DFT results

MgRh5 (R32), +2.4% biaxial strain in the (0001) plane
functional: vdW-DF-cx
volume: 14.3 Å3/atom

omega-phase Nb
functional: LDA
volume: 17.6 Å3/atom
experiment: Nb (Im-3m): volume = 18.07 Å³/atom (diffraction)

LiNbF6 (C2/m)
functional: PET-MAD-S 1.6 (machine-learned potential)
volume: 14.0 Å3/atom

B3PAsSb (P3m1, trigonal), under uniaxial strain of -1.6% in the [0001] direction
functional: r²SCAN
volume: 14.3 Å3/atom